| crystal | symmetry | theory | result | lab value |
|---|---|---|---|---|
| LuAlO3 | C2/c | HSE06 | net magnetic moment 0.0 μB/atom | - |
| SrSi₆N₈ | Imm2, #44 | r2SCAN | volume 12 Å³/atom | volume = 11.64 Å³/atom (diffraction) |
| lithium metaborate | I4̄2d, #122 | the Bethe-Salpeter equation (on r2SCAN's bands) | binding energy of the lowest singlet exciton by the Bethe-Salpeter equation 0.663 eV; separation of the lowest singlet from the first that isn't dark 1 meV; height of the lowest singlet exciton above the lowest triplet 70.7 meV | - |
| RbLiMnI4 | I-4 | r2SCAN+U | net magnetic moment 0.0 μB/atom | - |